{"formula": "Ba6SrCa2Al6O18", "sg": "R-3m, #166", "xc": "DFT (r2SCAN)", "volume [Å³ per atom]": 16}
{"formula": "FeRuP8 (iron ruthenium phosphide)", "sg": "C2, #5", "xc": "DFT (r2SCAN)", "volume [Å³ per atom]": 15}
{"formula": "Pb4MgSe5", "sg": "I4", "case": "temperature: 600, bands: hse06, carriers: electrons, doping: 19", "xc": "perturbation theory (r2SCAN)", "electronic permittivity, as AMSET was given it": 13.6}
{"formula": "LaBiAl2O6", "sg": "R3", "case": "(2-1-13) surface", "xc": "DFT (r2SCAN)", "surface energy [J/m²]": 1.3}
{"formula": "Ni3Sb (nickel antimonide)", "sg": "I4/mmm, #139", "xc": "DFT (r2SCAN)", "net moment [μB per atom]": 0.0}
{"formula": "LaPa7O19 (lanthanum protactinium oxide)", "sg": "R3m, #160", "xc": "DFT (r2SCAN)", "net moment [μB per atom]": 0.0}
{"formula": "Sc3AlO (scandium aluminum oxide)", "sg": "Pm-3m, #221", "case": "spin-orbit: if heavy", "xc": "phonons alone in r2SCAN, at 300 K", "phonon-limited resistivity at 300 K [μΩ cm]": 31.47, "mean free path of electrons at 300 K in r2SCAN, with any correction for spin-orbit coupling [nm]": 4.6}
{"formula": "Zn2AsI", "sg": "Pmmn", "xc": "r2SCAN+rVV10", "net moment [μB per atom]": 0.0}
{"formula": "Ta2O3Br3", "sg": "Amm2", "case": "gap: G0W0, wavelength: 589, thickness: 500", "xc": "DFT (r2SCAN)", "theoretical Kane energy of the transition across the least direct gap [eV]": 0.00}
{"formula": "Zn4B6O13", "sg": "I-43m, #217", "xc": "r2SCAN, at 300 K with vibrations", "volume at 300 K with vibrations by r2SCAN [Å³ per atom]": 9.13, "expt.": "volume 9.08 Å³/atom (220 K, diffraction)"}
{"formula": "Mg5Al6O14 (magnesium aluminum oxide)", "sg": "Pmma, #51", "xc": "DFT-PBEsol", "energy of formation [eV per atom]": -2.9}
{"formula": "NiGeO3", "sg": "P21/c, #14", "case": "temperature: 300", "xc": "hybrid DFT (HSE06)", "share of the heat-carrying phonons' scattering that is by four-phonon collisions at 300 K by the Boltzmann equation in HSE06 [%]": 4.8, "free path beyond which half of the heat is carried at 300 K by the Boltzmann equation in HSE06 [nm]": 54.6}